SnMg<sub>4</sub>SiO<sub>8</sub> (F-43m) was studied in HSE06@PBE, where its calculated smallest direct gap equals 4.764 eV.
Experimentally, unstrained Nb2O5 (C2/c) has a volume of 11.91 Å³/atom (diffraction). Nb<sub>2</sub>O<sub>5</sub> (Pmmn) (uniaxial strain ε = +2% along [001]) was studied in PBEsol, where its volume equals 14.1 Å³/atom.
Within MACE-MPA-0 (machine-learned potential), Rb<sub>4</sub>Cl<sub>3</sub>Br (Pmmm) is found to have a bulk modulus of 15 GPa.
NiCu (R-3m) (fixed PdNi cell) was studied in rVV10 (remark: doubtful), where its density of states within about 0.2 eV of the Fermi level equals 1.044 states/eV per atom and its spin polarisation near the Fermi level equals -31.13 %.
Within MACE-MPA-0 (machine-learned potential), VTaBe<sub>2</sub>P<sub>2</sub> (P-6m2) (remark: doubtful: it relaxed to a cell whose proportions differ from the given one's by over 8%) is found to have a volume of 10.8 Å³/atom.
Within PBE, Zn<sub>3</sub>O<sub>2</sub>S (Imm2) (under 3 GPa) is found to have a volume of 14.1 Å³/atom.
Within GFN1-xTB (tight binding), SnPb<sub>3</sub>SeTe<sub>3</sub> (P4/mmm) (uniaxial strain ε = +1% along [110]) is found to have a volume of 28.2 Å³/atom.
An isolated sheet of SnSiSSe<sub>3</sub> was studied in PET-OMat-S+D3(BJ) (machine-learned potential), where its lowest optical phonon at the zone centre (negative if imaginary) equals 85.49 cm⁻¹.
Within r2SCAN, MgZn4O5 (C2/m) (-0.5% biaxial strain in the (001) plane) is found to have a mean electron mass of 0.25 m_e.
An isolated sheet of Bi<sub>2</sub>Se<sub>3</sub> was studied in PBE, where its lattice constant a equals 4.180 Å, its mean distance to the nearest neighbour equals 2.923 Å and its height between the outermost atoms equals 7.039 Å.
Within mBJ, HgCdMgSe<sub>3</sub> (P3m1) is found to have a calculated smallest direct gap of 1.253 eV.
Within rev-vdW-DF2, Pb<sub>3</sub>P<sub>2</sub>As<sub>4</sub>Cl<sub>4</sub> (P3m1) (under 4 GPa) is found to have a volume of 23.5 Å³/atom.
CdNiPd<sub>2</sub> (Pmm2) ((010)-layered antiferromagnetic order) was studied in PBE, where its calculated band gap equals 0.00 eV.
LiNbO3-type ZnSnO3 (R3c) was studied in PBE, where its energy of formation equals -1.39 eV/atom.
Within PBEsol, SnFe<sub>2</sub>Si (P-6m2) (fixed Fe<sub>2</sub>GeSi cell) is found to have a net moment of 0.55 μB/atom.
NiAgIn (P63/mmc) was studied in r2SCAN, where its density of states within about 0.2 eV of the Fermi level equals 0.506 states/eV per atom.
Within optB88-vdW, CdHgSSe (P3m1) (-1% biaxial strain in the (0001) plane) is found to have a volume of 28.4 Å³/atom.
Within PET-MAD-S 1.6 (machine-learned potential), Mg<sub>5</sub>S<sub>3</sub>Se<sub>2</sub> (R3m) is found to have a shear modulus (Hill average) of 19.12 GPa, a Young's modulus (Hill average) of 51.21 GPa, an elastic constant C11 of 81.14 GPa, an elastic constant C12 of 43.29 GPa, an elastic constant C13 of 34.66 GPa and an elastic constant C33 of 90.65 GPa.
Al<sub>12</sub>AgNiRh<sub>2</sub> (I4/mmm) (under 8 GPa) was studied in r2SCAN, where its volume equals 14.1 Å³/atom.
Within SevenNet-l3i5 (machine-learned potential), LaSbAl<sub>2</sub>O<sub>6</sub> (I-42m) is found to have an energy of formation of -2.61 eV/atom.
Experiment gives unstrained ZnO (P63mc) a band gap of 3.4 eV (0 K). Within SCAN, ZnO (uniaxial strain ε = +0.5% along [0001]) is found to have a calculated smallest direct gap of 1.082 eV.
Within SevenNet-l3i5 (machine-learned potential), V<sub>2</sub>Ta<sub>4</sub>C<sub>3</sub>N<sub>3</sub> (P-62m) is found to have an elastic constant C44 of 104.8 GPa.
Within PET-MAD-S 1.6 (machine-learned potential), Ga<sub>4</sub>In<sub>4</sub>P<sub>5</sub>As<sub>3</sub> (P1) (remark: without LO-TO splitting) is found to have a top optical phonon of 344 cm-1.
Sn<sub>3</sub>SiO<sub>8</sub> (Cmmm) ((100) plane strained biaxially by +3%) was studied in PBE, where its mean electron mass equals 0.17 m_e.
SiGe (Cm) was studied in PET-MAD-S 1.6 (machine-learned potential), where its energy relative to the Pmma order equals 0.759 meV/atom.
CrTaC<sub>2</sub> (P-6m2) (under 20 GPa) was studied in PBE, where its density of states within about 0.2 eV of the Fermi level equals 0.623 states/eV per atom and its mean Fermi velocity equals 3.790 10⁵ m/s.
Within PBE, L10 TiGa (P4/mmm) (-1.2% uniaxial strain along [001]) (remark: without LO-TO splitting) is found to have a top optical phonon of 263 cm-1.
Experimentally, unstrained As2S3 (amorphous) has an optical gap of 2.27 eV. Within revPBE+D3(BJ), As<sub>2</sub>S<sub>3</sub> (C2/m) (fixed As<sub>2</sub>Se<sub>3</sub> cell) is found to have a calculated band gap of 0.63 eV.
GaScN<sub>2</sub> (P3m1) was studied in PBEsol (remark: without LO-TO splitting), where its top optical phonon equals 617 cm-1.
Within EAM (force field), Pd<sub>3</sub>Pt<sub>3</sub>Fe<sub>2</sub> (P-4m2) is found to have a lowest optical phonon at the zone centre (negative if imaginary) of 88.25 cm⁻¹.
Within PBE, Ga<sub>2</sub>PSb (F-43m) is found to have an energy of formation of -0.21 eV/atom.
NiPtPdMn (Pmmm) was studied in PBE (remark: doubtful), where its density of states within about 0.2 eV of the Fermi level equals 0.901 states/eV per atom, its mean Fermi velocity equals 3.131 10⁵ m/s and its spin polarisation near the Fermi level equals -8.44 %.